Calculated properties

compound & space group & case & functional & remark & result & experiment \\
\hline
Pt2TaMg & No. 123 & - & MS-B86bl & - & density of states within about 0.2 eV of the Fermi level 0.358 states/eV per atom; mean Fermi velocity 6.820 10⁵ m/s & - \\
Ti3Rh & Fm-3m & - & rSCAN & not the ground state & density of states within about 0.2 eV of the Fermi level 0.665 states/eV per atom; mean Fermi velocity 2.310 10⁵ m/s; spin polarisation near the Fermi level -54.20 %; largest spin moment on one atom 1.128 μB & - \\
D03 AlCu3 & - & (111) in-plane biaxial strain of +2% & LDA & - & density of states within about 0.2 eV of the Fermi level 0.258 states/eV per atom; mean Fermi velocity 12.01 10⁵ m/s; energy relative to the unstrained cell 11.17 meV/atom; mean in-plane stress, positive in tension 7.380 GPa & - \\
NiZnP & No. 139 & at the lattice parameters of MgNiP & HSE06 & - & density of states within about 0.2 eV of the Fermi level 0.202 states/eV per atom & - \\
ZnIrTa & No. 44 & at the lattice parameters of TaIrAu & r2SCAN & - & density of states within about 0.2 eV of the Fermi level 0.673 states/eV per atom; mean Fermi velocity 3.890 10⁵ m/s; Drude plasma energy (mean over directions) 4.444 eV; resistivity times mean free path, ρλ (mean over directions) 11.14 10⁻¹⁶ Ω m² & - \\
LiMoOsAl & F-43m & - & MS0 & - & density of states within about 0.2 eV of the Fermi level 0.105 states/eV per atom & - \\
Ni3SnN & Pm-3m & -3% biaxial strain in the (111) plane & r2SCAN & - & density of states within about 0.2 eV of the Fermi level 0.552 states/eV per atom; energy relative to the unstrained cell 10.09 meV/atom; mean in-plane stress, positive in tension -5.003 GPa & - \\
C15 Co2Zr & No. 227 & +1.6% [001] uniaxial strain & LDA & - & density of states within about 0.2 eV of the Fermi level 1.185 states/eV per atom; energy relative to the unstrained cell 2.207 meV/atom; uniaxial stress, positive in tension 3.410 GPa & - \\
Ta2ZrHfGe2 & No. 107 & +0.5% [110] uniaxial strain & PBEsol & - & density of states within about 0.2 eV of the Fermi level 0.461 states/eV per atom; energy relative to the unstrained cell 0.499 meV/atom; uniaxial stress, positive in tension 1.629 GPa & - \\
elemental sodium & No. 229 & - & HISS & - & density of states within about 0.2 eV of the Fermi level 0.416 states/eV per atom; mean Fermi velocity 12.02 10⁵ m/s & - \\
Si3C & No. 164 & +2% [11-20] uniaxial strain & GFN1-xTB (tight binding) & - & density of states within about 0.2 eV of the Fermi level 0.134 states/eV per atom; energy relative to the unstrained cell 2.940 meV/atom; uniaxial stress, positive in tension 2.971 GPa & - \\
L12 Ir3Ti & - & - & optB88-vdW & - & density of states within about 0.2 eV of the Fermi level 0.731 states/eV per atom; mean Fermi velocity 4.643 10⁵ m/s & - \\
hexagonal palladium monotelluride & - & (10-10) in-plane biaxial strain of +1.2% & PBEsol & - & density of states within about 0.2 eV of the Fermi level 0.509 states/eV per atom; mean Fermi velocity 5.812 10⁵ m/s; Drude plasma energy (mean over directions) 5.837 eV; resistivity times mean free path, ρλ (mean over directions) 10.53 10⁻¹⁶ Ω m²; energy relative to the unstrained cell 2.183 meV/atom; mean in-plane stress, positive in tension 1.345 GPa & - \\
NbZrCN & No. 11 & - & OFR2 & - & density of states within about 0.2 eV of the Fermi level 0.331 states/eV per atom & - \\
Mg3Zr2Ru & P4/mmm & - & r2SCAN & - & density of states within about 0.2 eV of the Fermi level 0.888 states/eV per atom; Drude plasma energy (mean over directions) 3.974 eV; Drude plasma energy (in the basal plane) 4.577 eV; Drude plasma energy (along c) 2.339 eV; resistivity times mean free path, ρλ (mean over directions) 12.32 10⁻¹⁶ Ω m²; resistivity times mean free path, ρλ (in the basal plane) 9.382 10⁻¹⁶ Ω m² & - \\
AgY2Ge & No. 38 & - & HSE06 & - & density of states within about 0.2 eV of the Fermi level 0.453 states/eV per atom; mean Fermi velocity 3.489 10⁵ m/s; shear modulus (Hill average) 45.14 GPa; Young's modulus (Hill average) 112.4 GPa; Poisson's ratio (Hill average) 0.245; longitudinal speed of sound in a polycrystal 4.678 km/s & - \\
In4Ni2Y & No. 139 & - & r2SCAN+rVV10 & - & density of states within about 0.2 eV of the Fermi level 0.579 states/eV per atom & - \\
Ga7Cu & No. 225 & at the lattice parameters of AgGa7 & r2SCAN & - & density of states within about 0.2 eV of the Fermi level 0.319 states/eV per atom & - \\
InGaNBi & No. 6 & - & r2SCAN & - & density of states within about 0.2 eV of the Fermi level 0.177 states/eV per atom & - \\
SrLa3Zn2 & P4/mmm & - & HSE06 & - & density of states within about 0.2 eV of the Fermi level 1.003 states/eV per atom & - \\
InGa2AlN2As2 & Pm & - & HISS & - & density of states within about 0.2 eV of the Fermi level 0.058 states/eV per atom & - \\
Al2Lu6O & No. 225 & - & vdW-DF-cx & - & density of states within about 0.2 eV of the Fermi level 0.797 states/eV per atom & - \\
MoGeC2 & No. 156 & at the lattice parameters of MoSiC2 & r2SCAN+SOC & - & density of states within about 0.2 eV of the Fermi level 0.385 states/eV per atom & - \\
Ba2ZrTaO6 & Fm-3m & on the lattice of Ba2TiTaO6 & LDA & - & density of states within about 0.2 eV of the Fermi level 0.166 states/eV per atom & - \\
AlIn3N3Sb & No. 156 & - & rMS-RPBEl & - & density of states within about 0.2 eV of the Fermi level 0.119 states/eV per atom & - \\
V3SnC2Ge2 & No. 25 & - & PBEsol & - & density of states within about 0.2 eV of the Fermi level 0.829 states/eV per atom; spin polarisation near the Fermi level 2.85 %; largest spin moment on one atom 0.842 μB & - \\
Sn2Ca & No. 63 & - & HISS & doubtful & density of states within about 0.2 eV of the Fermi level 0.482 states/eV per atom & - \\
TaS2 & R-3m & +6.75% shear strain between [11-20] and [1-100] & r2SCAN+D3(BJ) & - & density of states within about 0.2 eV of the Fermi level 0.484 states/eV per atom; mean Fermi velocity 5.597 10⁵ m/s; energy relative to the unstrained cell 17.88 meV/atom; shear stress 4.441 GPa & - \\
InAu & No. 2 & - & PBEsol+D3(BJ) & - & density of states within about 0.2 eV of the Fermi level 0.248 states/eV per atom; mean Fermi velocity 11.68 10⁵ m/s & - \\
Zr3Mo & P4/nmm & - & SCAN+rVV10 & doubtful & density of states within about 0.2 eV of the Fermi level 1.432 states/eV per atom & - \\
Mo & Im-3m & -0.8% biaxial strain in the (110) plane & WC & - & density of states within about 0.2 eV of the Fermi level 0.634 states/eV per atom; mean Fermi velocity 7.864 10⁵ m/s; Drude plasma energy (mean over directions) 8.716 eV; resistivity times mean free path, ρλ (mean over directions) 5.961 10⁻¹⁶ Ω m² & Mo (Im-3m): product of resistivity and mean free path 6.2 10⁻¹⁶ Ω m² (film, 295 K, by Fuchs' model, Fuchs-Sondheimer fit of resistivity against thickness); unstrained Mo (Im-3m): plasma energy 5.78 eV (from infrared Drude fit, optical) \\
RuHf2N3 & No. 71 & at the lattice parameters of Hf2NbN3 & HLE17 & - & density of states within about 0.2 eV of the Fermi level 0.252 states/eV per atom & - \\